Within r2SCAN meta-GGA, a neutral B vacancy in Pd6B (C2/c) (42-atom cell) is found to have an electronic DOS in a window of about ±0.4 eV centered on the Fermi energy of 1.054 states/eV per atom.
Neutral Zr_Hf in cubic Hf3ZrN (Pm-3m) (35-atom simulation cell) was studied in vdW-DF-C09, where its electronic DOS in a window of about ±0.4 eV centered on the Fermi energy equals 0.826 states/eV per atom.
Within rev-vdW-DF2, trigonal Ag4Cu5 (P3m1) is found to have an electronic DOS in a window of about ±0.4 eV centered on the Fermi energy of 0.292 states/eV per atom.
monoclinic SrRuPb2O6 (P21/c) was studied in DFT (PBEsol), where its volume equals 14.4 Å³/atom.
heazlewoodite-type Ni3Se2 was studied in rVV10 (remark: doubtful: it includes the strain energy of another functional's geometry), where its ΔHf equals -0.19 eV per atom. In the lab, it shows a formation enthalpy of -179.5 kJ/mol (298.15 K, direct reaction calorimetry).
Within HLE16, a two-dimensional (2D) nanosheet of ZrTiI4 is found to have an electron affinity of 5.33 eV.
Nb2TiC3 (C2/m) was studied in r2SCAN+D3(BJ), where its ΔHf equals -0.86 eV per atom.
A (100) film of LuZnSn2 (about 8 Å thick, with Sc for the outermost Lu) was studied in SG4, where its WF equals 4.01 eV.
Au_Pt in orthorhombic PtCuPS2 (Cmc21) (1 of 6 replaced) was studied in HSE06 hybrid DFT, where its calculated ε(lowest unoccupied) − ε(highest occupied) equals 0.000 eV.
Within HSE06 hybrid DFT, the (010) surface plane of η-AuSn4 (Ccce) (film 11.8 angstroms in thickness) is found to have a calculated bandgap of 0.00 eV.
Within r2SCAN meta-GGA, the (100) surface of Ag4Al5 (I4/mmm) (8.6 Å film) is found to have a calculated bandgap of 0.00 eV.
Within HSE03, a neutral Ta vacancy in Ta4AlSi (P4/mcc) (24-atom cell) is found to have an electronic DOS in a window of about ±0.4 eV centered on the Fermi energy of 0.463 states/eV per atom.
Within r2SCAN meta-GGA, Zn_Ni in tetragonal Zr2Pt3NiSi4 (P-4m2) (1 of 4 replaced) is found to have a substitution energy E_sub of 0.92 eV.
Within EAM (force field), trigonal CoAgAl2 (P-3m1) (remark: doubtful: it relaxed to a cell whose proportions differ from the given one's by over 8%) is found to have a shear modulus (VRH average) of 37.43 GPa, a VRH-averaged elastic modulus E of 100.8 GPa, an elastic stiffness c11 of 187.8 GPa, an elastic stiffness c12 of 99.78 GPa, an elastic stiffness c13 of 71.07 GPa and an elastic stiffness c33 of 140.6 GPa.
Within MACE-MPA-0 (machine-learned potential), monoclinic ZrNbTe4 (C2/m) (remark: doubtful: it includes the strain energy of another functional's geometry) is found to have a ΔHf of -0.66 eV per atom.
NiCuSb2 (P-3m1) was studied in r2SCAN meta-GGA, where its volume equals 18.3 Å³/atom. Measurements on it find a volume of 18.26 Å³/atom (diffraction).
Within DFT (PBEsol), neutral V_S in rhombohedral CsBiSTe (R3m) (28-atom cell, μi = μi(pure element)) is found to have a formation energy E_f of 2.31 eV.
Sn substituting for Ga in GaAl2AsSb2 (I-4m2) (1 in 5) was studied in SevenNet-0 (machine-learned potential), where its substitution energy E_sub equals 0.54 eV.
A neutral Si-on-Au antisite in BaAuIn2Si (I4mm) (25-atom cell, from the pure elements) was studied in r2SCAN+SOC (remark: doubtful: it includes the strain energy of another functional's geometry), where its formation energy E_f equals 1.50 eV.
Within PET-OMat-S (machine-learned potential), the (001) surface plane of orthorhombic Fe6CoPd5 (Immm) (film 11.2 angstroms in thickness) is found to have a surface energy per unit area of 1.74 J m⁻².
Within HISS, trigonal TiMo3Se4Te4 (P3m1) is found to have a calculated ε(lowest unoccupied) − ε(highest occupied) of 0.000 eV.
Within r2SCAN meta-GGA, LiSr4B3N6 (Im-3m) is found to have an electron effective mass of 0.39 m₀.
Within DFT-LDA, a sheet of ZrSnS2Se2 (C2/m) (1 layer) (remark: doubtful: it includes the strain energy of another functional's geometry) is found to have a ΔHf of -0.86 eV per atom.
P substituting for O in BNbO4 (F-43m) (1 in 16) was studied in optB86b-vdW, where its calculated ε(lowest unoccupied) − ε(highest occupied) equals 0.947 eV.